Simulation summary

CrMoW2 (space group Fm-3m, no. 225) was studied in PBEsol, where its cell volume per atom equals 14.5 Å^3/atom.
Within AK13, n = 2 Ruddlesden–Popper Ti2Sr3O7 (biaxial ε∥ = -0.8%, (001) plane) is found to have a mean electronic dielectric constant ε∞ of 4.875, an orientationally averaged refractive index in the long-wavelength limit of 2.208 and an optical anisotropy Δn (ne − no) of -0.059. Experimentally, unstrained Ti2Sr3O7 (I4/mmm) has an electronic permittivity of 4.7 (powder, infrared reflectivity fit).